HfNbSe2Te2 in C2/m, -1% biaxial strain in the (100) plane
functional: SOGGA11
DOS within ~0.2 eV of E_F: 0.477 states/eV per atom

TiTaCo in Fmmm
functional: rMS-RPBEl
DOS within ~0.2 eV of E_F: 1.107 states/eV per atom

CaPt2Au4 in I4/mmm, -1.2% uniaxial strain along [110]
functional: DFT (PBEsol)
DOS within ~0.2 eV of E_F: 0.399 states/eV per atom
strain-induced change in total energy: 1.432 meV/atom
uniaxial normal stress (compression negative): -2.233 GPa

cubic perovskite NbBaO3, +1% equibiaxial strain in (111), other strain components zero
functional: rSCAN
DOS within ~0.2 eV of E_F: 0.261 states/eV per atom

MgSnSSe in P2/m, at 9 GPa
functional: DFT (r2SCAN)
DOS within ~0.2 eV of E_F: 0.050 states/eV per atom

MoSnSe4 in Cm, under 8 GPa
functional: rev-vdW-DF2
DOS within ~0.2 eV of E_F: 0.361 states/eV per atom

VNbTaN3 in P3m1
functional: r²SCAN-L
DOS within ~0.2 eV of E_F: 0.087 states/eV per atom

Zr4BN3 in Pm-3m
functional: OFR2
DOS within ~0.2 eV of E_F: 0.315 states/eV per atom

RuIr3 in Pm-3m
functional: r²SCAN+SOC
DOS within ~0.2 eV of E_F: 0.935 states/eV per atom

Zn4PtSr in P-6m2
functional: DFT (r2SCAN)
DOS within ~0.2 eV of E_F: 0.495 states/eV per atom

Nb9Ta in P4/mmm
functional: TPSS
DOS within ~0.2 eV of E_F: 1.583 states/eV per atom

SbSO in I4/mmm, on the lattice of BiSO
functional: rSCAN
DOS within ~0.2 eV of E_F: 0.096 states/eV per atom

Ni3W4 in P6/mmm
functional: hybrid DFT (HSE06)
DOS within ~0.2 eV of E_F: 0.707 states/eV per atom
C11: 284.8 GPa
C12: 458.5 GPa
C13: 155.6 GPa
C33: 606.3 GPa
C44: 99.41 GPa

Mn3Ge in Pm-3m, +1.5% shear, axes [001] and [110]
functional: DFT (r2SCAN)
DOS within ~0.2 eV of E_F: 0.609 states/eV per atom
average Fermi velocity: 2.738 10⁵ m/s
degree of spin polarisation around E_F: -38.28 %
largest on-site spin moment: 3.105 μ_B
experiment: Mn3Ge (P63/mmc): ordered moment = 2.5 μB (for Mn, roughly, at 100 K, by neutron diffraction, on a powder)

HfZrAg8 in C2/m
functional: DFT (r2SCAN)
DOS within ~0.2 eV of E_F: 0.421 states/eV per atom
Hill shear modulus: 30.64 GPa
E_Hill: 84.11 GPa
Poisson's ratio (Hill): 0.373
longitudinal sound velocity v_l (polycrystalline): 3.805 km s⁻¹
speed of sound (shear waves, polycrystal): 1.714 km s⁻¹

CdGeBi2 in I-42d
functional: DFT (LDA)
DOS within ~0.2 eV of E_F: 0.118 states/eV per atom